Formula & Symmetry & System & Method & Result & observed \\
\hline
chalcopyrite AlAgS₂ & - & +1% biaxial strain in the (100) plane & PET-OMat-S+D3(BJ) (machine-learned potential) & V/N 20.9 A^3/atom & unstrained AlAgS2 (I-42d): volume = 20.80 Å³/atom (diffraction) \\
monoclinic GaPO₄ & C2/m & on the lattice of GaVO4 & HSE06 hybrid DFT & calculated direct gap Eg,dir 3.233 eV & unstrained GaPO4 (P3121): band gap = 7.1 eV \\
trigonal Ga₆N₄PAs & P3m1 & - & r2SCAN meta-GGA & second-order elastic constant C44 65.16 GPa; Poisson's ratio (Voigt–Reuss–Hill average) 0.254; HV (empirical estimate) 11.57 GPa; vL (polycrystal) 6.457 km s⁻¹; S-wave velocity of the polycrystalline material 3.707 km s⁻¹; Debye temperature (elastic) 503.9 K & - \\
monoclinic InSb₂Se₄ & C2/m & C2/m order with 40% unlike pairs & rev-vdW-DF2 & V/N 26.4 A^3/atom & - \\
rhombohedral InMoMg₂O₆ & R3 & +2% biaxial strain in the (0001) plane, other dimensions held & PBEsol+DMFT & maximum dynamically screened moment of a d shell in the paramagnetic state 0.833 Bohr magnetons; maximum instantaneous local moment of a d shell 1.635 Bohr magnetons & - \\
δ-Ga₃Ni₅ & - & - & PBEsol+DMFT & maximum dynamically screened moment of a d shell in the paramagnetic state 0.069 Bohr magnetons; maximum instantaneous local moment of a d shell 0.997 Bohr magnetons; quasiparticle mass renormalization 1.347 & - \\
monoclinic Pb₄Ge₇C₅ & Pm & - & DFT (PBEsol) & near-Fermi-level density of states (DOS, window half-width ≈ 0.4 eV) 0.288 states/eV per atom & - \\
cubic CeN & Fm3̄m & -1% biaxial strain in the (111) plane & DFT-LDA & near-Fermi-level density of states (DOS, window half-width ≈ 0.2 eV) 1.331 states/eV per atom; ⟨vF⟩ 2.157 10⁵ m/s & - \\